How well do first-principles methods describe calcium-ferrite-type CaCr2O4?

Volume. Calculations give 10.2 Å³/atom with r²SCAN, 10.25 Å³/atom with r2SCAN+U and 10.74 Å³/atom with PBE+U. In the lab it is 10.23 Å³/atom (diffraction).

Thermal expansion at 300 K. Calculations give 7.3 10⁻⁶/K with hybrid HSE06, quasi-harmonic to first order and 7.5 10⁻⁶/K with HSE. Measurements give 9.47 10⁻⁶/K (301 to 973 K, high-temperature synchrotron X-ray diffraction).

Bulk modulus. Calculations give 194 GPa with r2SCAN+U and 195 GPa with r²SCAN. Experiment gives 183 GPa (295 K, synchrotron X-ray diffraction to 16.2 GPa).

Density. Calculations give 4.84 g/cm³ with r²SCAN and 4.82 g/cm³ with r2SCAN+U. Measurements give 4.87 g/cm³ (β).

Formation energy. Calculations give -2.699 eV/atom with PBE+U, -2.709 eV/atom with r2SCAN+U and -2.727 eV/atom with r²SCAN. Measurements give -1830 kJ/mol, or -2.71 eV/atom (formation enthalpy, 298 K, thermochemical tables).